| Compound | Symmetry | Case | Method | Result | measured |
|---|---|---|---|---|---|
| zinc oxide | I4/m, No. 87 | - | PBEsol | volume 14.0 Å³ per atom | ZnO (P63mc): volume 11.90 Å³/atom (293 K, diffraction) |
| MoSi | P4/nmm, No. 129 | - | PET-OMAD-S (machine-learned potential) | lowest optical phonon at the zone centre (negative if imaginary) 207.1 cm⁻¹ | - |
| CdZn<sub>2</sub>MgTe<sub>4</sub> | Pm, No. 6 | - | GLLB-SC | electron effective mass 0.12 electron masses | - |
| Cu<sub>2</sub>SiS<sub>3</sub> | Cmc2<sub>1</sub>, No. 36 | biaxially strained by -2% in the (001) plane | HSE06 | longest distance from Si to its first shell of neighbours 2.244 Å; strain normal to the (001) plane 1.174 % | - |